{"formula": "Nb2Zr2HfN5", "sg": "R3m", "case": "under uniaxial strain of +0.5% in the [0001] direction", "xc": "r2SCAN meta-GGA", "a-axis length [Å]": 3.181, "length of lattice vector c [Å]": 39.14, "volumetric mass density [g/cm^3]": 8.957, "⟨dNN⟩ [Å]": 2.239, "minimum first-shell coordination distance d_min of Zr [Å]": 2.256, "longest Zr bond length in the first coordination shell [Å]": 2.310}
{"formula": "Al2Ti5C3 MAX phase", "case": "biaxially strained by -2% in the (0001) plane", "measured": "unstrained Al2Ti5C3 (R-3m): a = 3.064, c = 48.23 Å (powder, X-ray diffraction)", "xc": "DFT (PBE)", "a-axis length [Å]": 3.013, "length of lattice vector c [Å]": 49.06, "volumetric mass density [g/cm^3]": 4.254, "⟨dNN⟩ [Å]": 2.244, "minimum first-shell coordination distance d_min of Al [Å]": 2.884, "longest Al bond length in the first coordination shell [Å]": 3.013}
{"formula": "HfPdSi", "sg": "Pnma", "case": "at 15 GPa", "measured": "HfPdSi (Pnma): a = 6.57, b = 3.874, c = 7.565 Å (diffraction, on the paper's own axes)", "xc": "DFT (PBE)", "a-axis length [Å]": 6.423, "unit-cell parameter b [Å]": 3.795, "length of lattice vector c [Å]": 7.441, "volumetric mass density [g/cm^3]": 11.46, "⟨dNN⟩ [Å]": 2.515, "minimum first-shell coordination distance d_min of Pd [Å]": 2.435}
{"formula": "NiPt3Ge2Si2", "sg": "Pm", "xc": "DFT (PBE)", "a-axis length [Å]": 5.629, "unit-cell parameter b [Å]": 3.609, "length of lattice vector c [Å]": 6.053, "volumetric mass density [g/cm^3]": 11.42, "⟨dNN⟩ [Å]": 2.412, "lattice parameter β (conventional cell) [degrees]": 90.12}